1. Hf<sub>4</sub>Fe<sub>3</sub>Ir (space group P4/mmm, #123): GGA-PBEsol lattice constant a 3.137 Å, lattice constant c 12.59 Å, density 14.39 g/cm³, mean distance to the nearest neighbour 2.698 Å
2. PbO<sub>2</sub> (lead dioxide) (space group Pnma, #62), ε<sub>biax</sub> = -0.75% in the (010) plane: r²SCAN lattice constant a 8.040 Å, lattice constant b 3.543 Å, lattice constant c 5.600 Å, density 9.960 g/cm³, mean distance to the nearest neighbour 2.211 Å, shortest distance from Pb to its first shell of neighbours 2.207 Å; vs measured: unstrained PbO2 (plattnerite, P42/mnm): density = 9.375 g/cm³ (given as specific gravity)
3. Au<sub>2</sub>GeSe<sub>3</sub> (space group Cmc2<sub>1</sub>, #36), ε<sub>biax</sub> = +1.5% in the (100) plane: r²SCAN+D3(BJ) lattice constant a 11.49 Å, lattice constant b 8.358 Å, lattice constant c 6.449 Å, density 7.542 g/cm³, mean distance to the nearest neighbour 2.394 Å, shortest distance from Au to its first shell of neighbours 2.436 Å
4. CuHg2AlSe4 (space group Cm), +2% uniaxial strain along [001]: r²SCAN lattice constant a 15.47 Å, lattice constant b 4.096 Å, lattice constant c 7.285 Å, density 6.526 g/cm³, mean distance to the nearest neighbour 2.452 Å, shortest distance from Cu to its first shell of neighbours 2.364 Å
5. Zn<sub>2</sub>GeTe<sub>4</sub> (space group I-42m, #121): r²SCAN lattice constant a 6.120 Å, lattice constant c 11.59 Å, density 5.459 g/cm³, mean distance to the nearest neighbour 2.624 Å
6. Cr<sub>2</sub>Rh<sub>2</sub>C (space group R-3m, #166): r²SCAN lattice constant a 2.731 Å, lattice constant c 26.07 Å, density 9.523 g/cm³, mean distance to the nearest neighbour 2.200 Å
7. GaBP<sub>2</sub> (space group P3m1, #156), ε<sub>biax</sub> = +1.6% in the (11-20) plane: r²SCAN lattice constant a 3.546 Å, lattice constant c 12.03 Å, density 3.654 g/cm³, mean distance to the nearest neighbour 2.118 Å, shortest distance from Ga to its first shell of neighbours 2.261 Å, longest distance from Ga to its first shell of neighbours 2.386 Å
8. Hf<sub>4</sub>BP<sub>3</sub> (space group Pm-3m, #221), pressurized to 1.5 GPa: r²SCAN lattice constant a 5.116 Å, density 10.14 g/cm³, mean distance to the nearest neighbour 2.558 Å, shortest distance from P to its first shell of neighbours 2.558 Å, longest distance from P to its first shell of neighbours 2.558 Å, change in volume -0.913 %
9. Pb<sub>3</sub>SnSeTe<sub>3</sub> (space group R3m, #160): GGA-PBEsol lattice constant a 4.467 Å, lattice constant c 43.77 Å, density 7.917 g/cm³, mean distance to the nearest neighbour 3.135 Å
10. SrIr<sub>2</sub>In<sub>9</sub> (space group P6/mmm, #191): r²SCAN lattice constant a 8.936 Å, lattice constant c 4.254 Å, density 8.498 g/cm³, mean distance to the nearest neighbour 2.847 Å, shortest distance from Sr to its first shell of neighbours 3.824 Å, longest distance from Sr to its first shell of neighbours 4.468 Å
11. Sr<sub>2</sub>RhCoSi<sub>2</sub> (space group P-4m2, #115), ε<sub>biax</sub> = +2.4% in the (001) plane: r²SCAN lattice constant a 4.080 Å, lattice constant c 8.826 Å, density 4.444 g/cm³, mean distance to the nearest neighbour 2.646 Å, shortest distance from Sr to its first shell of neighbours 3.250 Å, longest distance from Sr to its first shell of neighbours 3.345 Å
12. CrRuP (space group Pnma), at 2.5 GPa: r²SCAN lattice constant a 6.140 Å, lattice constant b 3.758 Å, lattice constant c 6.868 Å, density 7.714 g/cm³, mean distance to the nearest neighbour 2.364 Å, shortest distance from P to its first shell of neighbours 2.281 Å
13. Ga<sub>5</sub>N<sub>2</sub>PAs<sub>2</sub> (space group R3m, #160), ε<sub>biax</sub> = -1.6% in the (0001) plane: r²SCAN lattice constant a 3.604 Å, lattice constant c 45.49 Å, density 5.428 g/cm³, mean distance to the nearest neighbour 2.152 Å, shortest distance from P to its first shell of neighbours 2.279 Å, longest distance from P to its first shell of neighbours 2.312 Å
14. Ti<sub>2</sub>V<sub>2</sub>Si<sub>2</sub>C (space group Cm, #8): r²SCAN lattice constant a 10.01 Å, lattice constant b 2.984 Å, lattice constant c 7.236 Å, density 4.747 g/cm³, mean distance to the nearest neighbour 2.164 Å, β of the conventional cell 120.7 °
15. monoclinic aluminum niobate, +0.75% axial strain in the [010] direction: HSE lattice constant a 12.07 Å, lattice constant b 3.789 Å, lattice constant c 6.446 Å, density 4.345 g/cm³, mean distance to the nearest neighbour 1.855 Å, shortest distance from Nb to its first shell of neighbours 1.779 Å; vs measured: AlNbO4 (C2/m): a = 12.156, b = 3.735, c = 6.489 Å (X-ray powder diffraction, on the paper's own axes)
16. Ti<sub>3</sub>IrCo<sub>2</sub> (space group P-3m1, #164), +1% axial strain in the [1-100] direction: GGA-PBEsol lattice constant a 4.265 Å, lattice constant c 10.34 Å, density 9.316 g/cm³, mean distance to the nearest neighbour 2.539 Å, shortest distance from Ir to its first shell of neighbours 2.596 Å, longest distance from Ir to its first shell of neighbours 3.028 Å
17. C24H12B2N4S4 (space group P-1), at 1 GPa: r²SCAN+D3(BJ) lattice constant a 7.670 Å, lattice constant b 8.136 Å, lattice constant c 9.356 Å, density 1.614 g/cm³, mean distance to the nearest neighbour 1.231 Å, shortest distance from C to its first shell of neighbours 1.080 Å; vs measured: C24H12B2N4S4 (P-1): a = 7.862, b = 8.386, c = 9.745 Å (173 K, X-ray diffraction, on the paper's own axes)
18. SrMn2F6 (space group P-31m): GGA-PBEsol lattice constant a 5.517 Å, lattice constant c 5.145 Å, density 3.813 g/cm³, mean distance to the nearest neighbour 2.146 Å
19. SnPt<sub>4</sub>Se<sub>10</sub> (space group C2/m, #12), pressurized to 3 GPa: r²SCAN+D3(BJ) lattice constant a 21.43 Å, lattice constant b 3.742 Å, lattice constant c 8.236 Å, density 9.083 g/cm³, mean distance to the nearest neighbour 2.518 Å, mean distance from the Se site to its 3 nearest neighbours 2.541 Å
20. GeH<sub>3</sub>BCl<sub>5</sub>PSi (space group P2<sub>1</sub>/m, #11), pressurized to 1 GPa: r²SCAN+D3(BJ) lattice constant a 7.942 Å, lattice constant b 6.605 Å, lattice constant c 9.888 Å, density 2.082 g/cm³, mean distance to the nearest neighbour 1.772 Å
21. Y4ZnPdAu2Al8 (space group Cm): r²SCAN lattice constant a 8.768 Å, lattice constant b 13.59 Å, lattice constant c 5.580 Å, density 6.183 g/cm³, mean distance to the nearest neighbour 2.711 Å, β of the conventional cell 113.2 °
22. RuNi2Al3 (space group P-3m1): r²SCAN lattice constant a 4.106 Å, lattice constant c 5.052 Å, density 6.740 g/cm³, mean distance to the nearest neighbour 2.504 Å, shortest distance from Ni to its first shell of neighbours 2.494 Å, longest distance from Ni to its first shell of neighbours 2.537 Å
23. NbMoCo<sub>10</sub> (space group P312, #149), pressurized to 1.5 GPa: r²SCAN lattice constant a 4.390 Å, lattice constant c 8.263 Å, density 9.370 g/cm³, mean distance to the nearest neighbour 2.490 Å, mean distance from the Mo site to its 12 nearest neighbours 2.528 Å
24. Pb3SnS4 (space group Pmn21): HSE lattice constant a 11.87 Å, lattice constant b 6.139 Å, lattice constant c 5.993 Å, density 6.604 g/cm³, mean distance to the nearest neighbour 2.698 Å
25. Mn<sub>3</sub>Pt<sub>4</sub>Ni<sub>4</sub> (space group Immm, #71), ε<sub>biax</sub> = -1.5% in the (001) plane: GGA-PBEsol (remark: not the ground state) lattice constant a 2.654 Å, lattice constant b 3.478 Å, lattice constant c 29.74 Å, density 14.28 g/cm³, mean distance to the nearest neighbour 2.538 Å, shortest distance from Mn to its first shell of neighbours 2.502 Å
26. GdCo2Ge2 (space group I4/mmm): GGA-PBEsol lattice constant a 3.909 Å, lattice constant c 10.08 Å, density 9.060 g/cm³, mean distance to the nearest neighbour 2.457 Å, shortest distance from Gd to its first shell of neighbours 3.052 Å, longest distance from Gd to its first shell of neighbours 3.190 Å; vs measured: a = 3.996, c = 10.096 Å (CeAl2Ga2 type)
27. ErAgTe<sub>2</sub> (space group P-42<sub>1</sub>m, #113): GGA-PBEsol (remark: doubtful: the cells may be in different spin or electronic states, so their differences needn't come from the stated change) lattice constant a 6.910 Å, lattice constant c 4.737 Å
28. FeMnCo<sub>2</sub>Ni<sub>8</sub> (space group P-31m, #162): r²SCAN lattice constant a 4.315 Å, lattice constant c 8.095 Å, density 8.883 g/cm³, mean distance to the nearest neighbour 2.472 Å
29. EuIrPb (space group P4/nmm), at 4 GPa: GGA-PBEsol lattice constant a 4.412 Å, lattice constant c 7.030 Å, density 13.38 g/cm³, mean distance to the nearest neighbour 2.862 Å, mean distance from the Eu site to its 8 nearest neighbours 3.098 Å
30. Bi2O2Te (space group I4/mmm): GGA-PBEsol lattice constant a 3.968 Å, lattice constant c 12.62 Å, density 9.652 g/cm³, mean distance to the nearest neighbour 2.548 Å; vs measured: a = 3.98, c = 12.7 Å (tetragonal layered)
31. Ca2HfTiO6 (space group I4/m), at 3 GPa: HSE lattice constant a 5.453 Å, lattice constant c 7.924 Å, density 5.672 g/cm³, mean distance to the nearest neighbour 2.047 Å, shortest distance from Ti to its first shell of neighbours 1.932 Å, longest distance from Ti to its first shell of neighbours 1.943 Å
32. FeCo<sub>2</sub>Sn (space group P4/mmm, #123), ε<sub>biax</sub> = -1.6% in the (001) plane: GGA-PBEsol lattice constant a 3.994 Å, lattice constant c 3.205 Å, density 9.500 g/cm³, mean distance to the nearest neighbour 2.560 Å, shortest distance from Fe to its first shell of neighbours 2.560 Å, longest distance from Fe to its first shell of neighbours 3.205 Å